First-principles data

DFT-PBE predicts that SnZrO3 in P4mm has a me* of 0.35 m_e. DFT (r2SCAN) gives Tl2SrPbI6 in C2/m (-1.5% biaxial strain in the (001) plane) a me* of 0.36 m_e. LDA+U predicts that CaZnO2 in R-3m has a me* of 0.33 m_e. DFT-PBEsol gives BaCaH4 in Pmn21 a me* of 1.16 m_e. r²SCAN+rVV10 gives GeBi3SbTe7 in P3m1 a me* of 0.16 m_e. DFT (r2SCAN) predicts that SnWO5 in I4mm has a me* of 1.36 m_e. GLLB-SC predicts that Ga3AlP3As in Cm (+3% biaxial strain in the (010) plane, other dimensions held) (remark: doubtful) has a me* of 0.11 m_e. LAK gives HfGe5N8 in I-4 a me* of 0.25 m_e. PBEsol+U gives rutile nickel fluoride in P42/mnm a me* of 2.01 m_e. WC predicts that Al2PAs in R3m has a me* of 0.32 m_e. DFT-PBE predicts that GaAl2BN4 in Pm has a me* of 0.33 m_e. rev-vdW-DF2 gives PbZnGeSe4 in I-4 a me* of 0.88 m_e. DFT-PBE predicts that CSiO4 in F-43m has a me* of 0.62 m_e. DFT-PBEsol predicts that In2Ga3YN6 in P3m1 has a me* of 0.11 m_e. DFT-PBEsol predicts that CdZn3S2Se2 in Cmm2 (+2.4% biaxial strain in the (100) plane) has a me* of 0.11 m_e. DFT-PBEsol gives NaLiY2S4 in P-1 (P-1 configuration) (remark: doubtful: it relaxed to a cell whose proportions differ from the given one's by over 8%) a me* of 0.51 m_e. DFT-PBE gives CaGaSiH in P3m1 (remark: doubtful: the gap is so narrow that the bands may be inverted) a me* of 0.26 m_e. DFT-PBE gives Mg2TiSiO6 in R3 (-3% uniaxial strain along [1-100], other dimensions held) a me* of 2.32 m_e. DFT (LDA) predicts that GaAlAs2 in Cm (-1.6% uniaxial deformation along [100]) has a me* of 0.06 m_e. PW91 gives ZrGeSi2O8 in C2 a me* of 0.71 m_e. DFT-PBEsol gives MgZnO2 in Cm (at p = 3 GPa) a me* of 0.27 m_e. DFT (r2SCAN) predicts that Si2GeO6 in C2 (+2.4% biaxial strain in the (001) plane) has a me* of 0.53 m_e. DFT-PBEsol predicts that Li2FCl in P4/mmm has a me* of 0.53 m_e. Measurements on unstrained InSe (layered, R3m) find an electron mass of 0.081 m_e (along c, cyclotron resonance). GLLB-SC gives 3R-indium monoselenide (+1.6% uniaxial deformation along [11-20]) a me* of 0.09 m_e. DFT (r2SCAN) gives Al5PAs4 in Cm (remark: doubtful) a me* of 0.32 m_e. GLLB-SC gives KNCO in R3m a me* of 0.70 m_e. In experiments on unstrained SiC (α, wurtzite, P63mc), the electron mass is 0.6 m_e. GFN1-xTB (tight binding) predicts that 14H-silicon carbide in P3m1 ((10-10) biaxial strain, ε∥ = +1.5%, ε⊥ = 0) has a me* of 0.63 m_e. GFN1-xTB (tight binding) predicts that ZrSi4C5 in R3m has a me* of 4.14 m_e. PBEsol+D3 predicts that SnSSe in P3m1 ((0001) plane strained biaxially by -0.8%) (remark: doubtful: the gap is so narrow that the bands may be inverted) has a me* of 0.28 m_e. DFT-PBEsol gives LaAlO3 (lanthanum aluminate) in Imma (at p = 2 GPa) a me* of 0.61 m_e. DFT-PBEsol gives CaAl2ZrO6 in P4/mmm a me* of 0.59 m_e. SCAN gives ScTaO4 (scandium tantalate) in Cmc21 a me* of 2.04 m_e.